Simulation summary

[optB88-vdW] Sr2ReRhO6 in R-3: magnetic moment per atom = 0.13 μB/atom
[rev-vdW-DF2] Hf3VSe7Te in P3m1, #156: magnetic moment per atom = 0.09 μB/atom
[r2SCAN] Co2AlSi in Fm-3m, #225, ferromagnetic (110) planes stacked antiferromagnetically: magnetic moment per atom = 0.00 μB/atom
[r2SCAN] EuNiGe3 in I4mm: magnetic moment per atom = 1.35 μB/atom; vs experiment: saturation moment per atom = 1.4 μB (BaNiSn3-type tetragonal, single crystal, in a saturating field, 1.8 K, single-crystal magnetisation)
[HISS] FeCo3Ni in Pmm2, #25, fixed IrCo3Ni cell (remark: doubtful: the cells may be in different spin or electronic states, so their differences needn't come from the stated change): magnetic moment per atom = 0.64 μB/atom
[r2SCAN] MnIr3Al2 in P-3m1, #164, pressure: 5 GPa: magnetic moment per atom = 0.70 μB/atom
[PBEsol] TaTi5C4 in P3m1, #156: magnetic moment per atom = 0.04 μB/atom
[LAK] L12 Fe3Pt in Pm-3m, +0.5% biaxial strain in the (111) plane: magnetic moment per atom = 2.34 μB/atom; vs experiment: unstrained Fe3Pt (Cu3Au (L1_2) type, ordered, Pm-3m): saturation moment per atom = 2.2 μB (extrapolated to 0 K, magnetization)